Simulation summary

a (1 0 0)-oriented NiSeO3 surface [No. 62] (outermost layer 2 O, subsurface O, from the bulk band edges) was studied in r2SCAN+U, where its E_vac − E_CBM equals 4.37 eV.
Sr4PtO6 [No. 167] was studied in DFT (r2SCAN), where its cell volume per atom equals 14.9 Å³ per atom. When it is measured, the volume is 14.81 Å³/atom (diffraction).
A neutral Mn vacancy in La3Mn2Sb3O14 [R-3m] (site 3a at 0 0 0, Mn-rich) was studied in r2SCAN+U, where its E_f equals 3.71 eV.
Within DFT (r2SCAN), a (0 0 1)-oriented 6H-SrIrO3 surface [No. 15] (outermost layer a half-occupied layer of Ir, subsurface O) is found to have an outward shift δz of outer Ir atoms with respect to mid-slab of -0.77 Å.